Simulation summary

## monoclinic cadmium metasilicate, +2% uniaxial strain along [010]
DFT-PBEsol results
a-axis lattice constant: 6.924 Å
b: 7.427 Å
c lattice constant: 14.96 Å
crystal density: 4.897 g/cm3
mean nearest-neighbour distance: 1.745 Å
min. O–1NN distance: 1.605 Å
measured: CdSiO3 (P21/c): a = 6.946, b = 7.256, c = 15.07 Å (on the paper's own axes); unstrained CdSiO3 (monoclinic, P21/c): density 5.1 g/cm³ (298 K)

## orthorhombic Sn3Si6C (Imm2, No. 44), +0.5% biaxial strain in the (001) plane
DFT (r2SCAN) results
a-axis lattice constant: 3.926 Å
b: 3.948 Å
c lattice constant: 28.23 Å
crystal density: 4.073 g/cm3
mean nearest-neighbour distance: 2.350 Å
min. Sn–1NN distance: 2.309 Å

## B20 chromium monogermanide (P2_13, No. 198), +1.5% uniaxial strain along [111]
DFT-PBEsol results
a-axis lattice constant: 4.712 Å
crystal density: 7.912 g/cm3
mean nearest-neighbour distance: 2.384 Å
min. Cr–1NN distance: 2.378 Å
largest Cr–ligand distance in the first coordination shell: 2.928 Å
mean ε_trans: -0.371 %
measured: unstrained CrGe (FeSi type, P213): a = 4.78 Å

## rhombohedral Ti3Ni4 (R-3, No. 148), at 3 GPa
DFT (r2SCAN) results
a-axis lattice constant: 11.10 Å
c lattice constant: 4.986 Å
crystal density: 7.089 g/cm3
mean nearest-neighbour distance: 2.423 Å
min. Ni–1NN distance: 2.412 Å
largest Ni–ligand distance in the first coordination shell: 3.064 Å
measured: Ti3Ni4 (R-3) at ambient pressure: a = 11.24, c = 5.077 Å (diffraction)

## tetragonal Nb5Te2 (I4/mmm, No. 139)
r²SCAN+D3(BJ) results
a-axis lattice constant: 3.440 Å
c lattice constant: 24.61 Å
crystal density: 8.207 g/cm3
mean nearest-neighbour distance: 2.866 Å
min. Te–1NN distance: 2.850 Å
largest Te–ligand distance in the first coordination shell: 3.440 Å

## Ga3AlN2P2 (Pm)
DFT (r2SCAN) results
a-axis lattice constant: 4.883 Å
b: 3.515 Å
c lattice constant: 7.127 Å
crystal density: 4.427 g/cm3
mean nearest-neighbour distance: 2.031 Å
lattice angle β of the conventional cell: 90.20 °

## trigonal Ga4Al2As3Sb3 (P3m1, No. 156), -1.5% biaxial strain in the (0001) plane
DFT (r2SCAN) results
a-axis lattice constant: 4.121 Å
c lattice constant: 20.66 Å
crystal density: 5.042 g/cm3
mean nearest-neighbour distance: 2.506 Å
min. Ga–1NN distance: 2.448 Å
largest Ga–ligand distance in the first coordination shell: 2.650 Å

## monoclinic V3Co7 (C2/m, No. 12), -1% biaxial strain in the (100) plane
DFT (r2SCAN) results
a-axis lattice constant: 12.83 Å
b: 3.462 Å
c lattice constant: 4.892 Å
crystal density: 8.856 g/cm3
mean nearest-neighbour distance: 2.410 Å
min. V–1NN distance: 2.395 Å

## orthorhombic C6H18AlCl3N2 (Pnma, No. 62), +2% uniaxial strain along [100]
HSE06+D3 results
a-axis lattice constant: 9.625 Å
b: 9.808 Å
c lattice constant: 12.76 Å
crystal density: 1.387 g/cm3
mean nearest-neighbour distance: 1.259 Å
min. Al–1NN distance: 2.167 Å
measured: C6H18AlCl3N2 (Pnma): a = 9.645, b = 9.994, c = 12.918 Å (203 K, diffraction, on the paper's own axes)

## fcc titanium
DFT-PBEsol results
a-axis lattice constant: 4.048 Å
crystal density: 4.793 g/cm3
mean nearest-neighbour distance: 2.862 Å
measured: Ti (P63/mmc): density 4.5 g/cm³ (wire); Ti (fcc, Fm-3m): a = 4.02 Å (film, nanostructure, nanocrystalline, initial growth stage, ion-beam sputtered)

## tetragonal MnFePtNi (P4mm, No. 99)
DFT (r2SCAN) results
remark: not the ground state
a-axis lattice constant: 3.055 Å
c lattice constant: 5.752 Å
crystal density: 11.28 g/cm3
mean nearest-neighbour distance: 2.551 Å

## tetragonal TiRh4Al5 (P4/mmm, No. 123)
DFT (r2SCAN) results
a-axis lattice constant: 2.955 Å
c lattice constant: 15.81 Å
crystal density: 7.152 g/cm3
mean nearest-neighbour distance: 2.593 Å
min. Al–1NN distance: 2.561 Å
largest Al–ligand distance in the first coordination shell: 2.991 Å

## tetragonal V3Cr5 (P4/mmm, No. 123), -1% biaxial strain in the (110) plane
DFT (r2SCAN) results
a-axis lattice constant: 2.869 Å
c lattice constant: 11.45 Å
crystal density: 7.276 g/cm3
mean nearest-neighbour distance: 2.441 Å
min. V–1NN distance: 2.463 Å
largest V–ligand distance in the first coordination shell: 2.535 Å

## cubic Mg6Si2NF (Fm-3m, No. 225), +0.8% biaxial strain in the (111) plane
DFT (r2SCAN) results
a-axis lattice constant: 8.557 Å
crystal density: 2.492 g/cm3
mean nearest-neighbour distance: 2.268 Å
min. Si–1NN distance: 3.012 Å
largest Si–ligand distance in the first coordination shell: 3.038 Å
lattice strain Δd/d0 of the (111) planes: -0.397 %

## tetragonal Hf2Ir2CoNiAl2 (P-4m2, No. 115)
DFT (r2SCAN) results
a-axis lattice constant: 4.368 Å
c lattice constant: 6.200 Å
crystal density: 12.81 g/cm3
mean nearest-neighbour distance: 2.674 Å
min. Ni–1NN distance: 2.676 Å
largest Ni–ligand distance in the first coordination shell: 2.686 Å

## MnZnCr3AlSe8 (R3m)
DFT (r2SCAN) results
a-axis lattice constant: 7.507 Å
c lattice constant: 18.32 Å
crystal density: 5.208 g/cm3
mean nearest-neighbour distance: 2.498 Å

## L10 PtFe, +0.8% biaxial strain in the (001) plane
DFT-PBEsol results
remark: not the ground state
a-axis lattice constant: 2.724 Å
c lattice constant: 3.620 Å
crystal density: 15.51 g/cm3
mean nearest-neighbour distance: 2.643 Å
min. Fe–1NN distance: 2.643 Å
largest Fe–ligand distance in the first coordination shell: 2.724 Å
measured: unstrained PtFe (P4/mmm): a = 2.722, c = 3.7 Å (diffraction); unstrained PtFe (tetraferroplatinum, P4/mmm): density 15.07 g/cm³

## YScIn2N4 (R3m)
DFT (r2SCAN) results
a-axis lattice constant: 3.329 Å
c lattice constant: 64.27 Å
crystal density: 6.775 g/cm3
mean nearest-neighbour distance: 2.324 Å
min. Sc–1NN distance: 2.273 Å
largest Sc–ligand distance in the first coordination shell: 2.323 Å

## rhombohedral Sr3Bi2Se6 (R-3m, No. 166)
HSE06+D3 results
a-axis lattice constant: 4.287 Å
c lattice constant: 61.75 Å
crystal density: 5.851 g/cm3
mean nearest-neighbour distance: 3.004 Å

## orthorhombic CeFeSi2 (Cmcm, No. 63)
DFT (r2SCAN) results
a-axis lattice constant: 4.039 Å
b: 16.63 Å
c lattice constant: 3.993 Å
crystal density: 6.245 g/cm3
mean nearest-neighbour distance: 2.469 Å

## monoclinic W2ReSSe5 (Cm, No. 8)
r²SCAN+D3(BJ) results
a-axis lattice constant: 5.678 Å
b: 9.767 Å
c lattice constant: 6.723 Å
crystal density: 9.072 g/cm3
mean nearest-neighbour distance: 2.461 Å
lattice angle β of the conventional cell: 105.6 °

## monoclinic Ag2VPO6 (C2/m, No. 12), -1% biaxial strain in the (100) plane
hybrid DFT (HSE06) results
a-axis lattice constant: 12.70 Å
b: 6.194 Å
c lattice constant: 6.330 Å
crystal density: 5.250 g/cm3
mean nearest-neighbour distance: 1.701 Å
min. V–1NN distance: 1.610 Å
measured: Ag2VPO6 (C2/m): a = 12.431, b = 6.298, c = 6.3 Å (single crystal, single-crystal X-ray diffraction, on the paper's own axes)

## Hf2VSSe5 (P3m1)
r²SCAN+D3(BJ) results
a-axis lattice constant: 3.642 Å
c lattice constant: 18.07 Å
crystal density: 6.680 g/cm3
mean nearest-neighbour distance: 2.583 Å

## BaSbO3 (C2/m), +2.25% uniaxial strain along [001]
hybrid DFT (HSE06) results
a-axis lattice constant: 10.40 Å
b: 5.931 Å
c lattice constant: 6.136 Å
crystal density: 6.671 g/cm3
mean nearest-neighbour distance: 2.192 Å
min. Sb–1NN distance: 2.003 Å